Simulation summary

Crystal & Space group & System & Method & Remark & Result & experiment \\
\hline
monoclinic ZrGeSi$_2$O$_8$ & C2/m & at 2 GPa & PBEsol & - & reciprocal of the direction-averaged inverse hole effective mass 1.484 m_0 & - \\
In2PSb & P3m1 & on the lattice of In2AsSb & PBEsol & doubtful & density of electronic states g(E) within roughly 0.2 eV on either side of the Fermi level 0.066 states/eV per atom & - \\
orthorhombic TiSn$_3$O$_8$ & Immm & - & PBE+U & - & computed smallest direct gap 1.757 eV & - \\
cubic GeCo & Pm$\bar{3}$m & spins ferromagnetic & PBEsol & doubtful: it includes the strain energy of another functional's geometry & formation enthalpy -0.06 eV/atom & - \\
MgZnCl4 & P-4m2 & -1% uniaxial strain along [110] & HSE06@PBE & - & computed band gap 5.64 eV & - \\
monoclinic La$_2$YLuO$_6$ & Pm & -0.8% biaxial strain in the (100) plane & PET-OMat-S (machine-learned potential) & - & energy relative to the unstrained structure 1.367 meV per atom; average in-plane stress (tensile positive) -1.799 GPa & - \\
B2 YZn & - & - & PET-OMAD-S (machine-learned potential) & - & v$_L$ (polycrystal) 4.118 km/s; transverse sound velocity v$_t$ of the polycrystalline aggregate 2.269 km/s; elastic-constant Debye temperature T$_D$ 269.4 K & Debye temperature 306.8 K (single crystal, from elastic constants, single-crystal elastic constants) \\
tetragonal CdAlGaS$_4$ & I$\bar{4}$ & -2% biaxial strain in the (110) plane & rev-vdW-DF2 & - & reciprocal of the direction-averaged inverse hole effective mass 0.479 m_0; energy relative to the unstrained structure 4.290 meV per atom; average in-plane stress (tensile positive) -1.673 GPa & - \\
orthorhombic nickel monoaluminide & Pnma & on the lattice of NiSi & PBEsol & - & density of electronic states g(E) within roughly 0.2 eV on either side of the Fermi level 0.469 states/eV per atom & - \\
orthorhombic ordered ZrSi$_{0.5}$Ge$_{0.5}$ & Pmn2$_1$ & -3% biaxial strain in the (001) plane & PBEsol & - & density of electronic states g(E) within roughly 0.2 eV on either side of the Fermi level 0.271 states/eV per atom; energy relative to the unstrained structure 33.04 meV per atom; average in-plane stress (tensile positive) -10.44 GPa & - \\
monoclinic BaSnN$_2$C$_2$S$_2$Cl$_2$ & Pm & - & PET-OMat-S (machine-learned potential) & - & mean atomic volume 23.6 Å^3/atom & - \\
PtTe2 & - & sheet & HSE06@PBE & - & CBM depth below vacuum 3.88 eV & - \\
cubic indium monofluoride & Fm$\bar{3}$m & - & r2SCAN & - & computed smallest direct gap 0.991 eV & - \\
tetragonal La$_2$FeAlO$_6$ & P4/mmm & at 20 GPa & PBEsol & doubtful & maximum site-projected spin moment 1.931 Bohr magnetons & - \\
AgCu5Sn2 & Pm & - & LDA & - & unit cell dimension a 4.829 Å; unit-cell parameter b 4.282 Å; lattice constant c 5.479 Å; crystallographic density D$_x$ 9.721 g cm⁻³; avg. NN distance r$_{NN}$ 2.598 Å; conventional unit cell angle β 91.09 ° & - \\
trigonal ordered AlAs$_{0.5}$Sb$_{0.5}$ & P3m1 & -3% biaxial strain in the (0001) plane & GW (G₀W₀@PBE) & - & computed band gap 1.05 eV & - \\
tetragonal MoNbN$_2$ & I4$_1$/amd & - & PBEsol & - & density of electronic states g(E) within roughly 0.2 eV on either side of the Fermi level 0.590 states/eV per atom; relative total energy (P$\bar{6}$m2 phase taken as zero) 86.96 meV per atom & - \\
monoclinic ScIn$_3$O$_6$ & Cm & on the lattice of ScGa3O6 & PBE & - & computed smallest direct gap 1.475 eV & - \\
rhombohedral BaPbO$_2$ & R$\bar{3}$m & - & PBEsol & - & lowest optical-branch frequency at the BZ center (negative for an imaginary mode) -123.9 cm^-1 & - \\
tetragonal LaMn$_2$Ge$_2$ & I4/mmm & spins alternating (100) planes & PBEsol & - & net magnetization 0.00 μB/atom & LaMn2Ge2 (I4/mmm): saturation moment per atom 0.62 μB (single crystal, 0 K, magnetization) \\
monoclinic ordered Sn$_{0.5}$Si$_{0.5}$ & P2$_1$ & - & r2SCAN & - & transverse sound velocity v$_t$ of the polycrystalline aggregate 2.873 km/s; elastic-constant Debye temperature T$_D$ 326.2 K & - \\
orthorhombic ordered In$_{0.75}$Ga$_{0.25}$P$_{0.5}$As$_{0.5}$ & Amm2 & at 2 GPa & GW (G₀W₀@PBEsol) & - & computed smallest direct gap 0.788 eV & - \\
stannite Cu2MnSnS4 & I-42m & - & LDA & - & net magnetization 0.55 μB/atom & saturation moment per atom 0.5875 μB (in a saturating field, 1.4 K, vibrating-sample magnetometry) \\
CdCu3O4 & Pm & - & revPBE+D3(BJ) & - & computed band gap 0.00 eV & - \\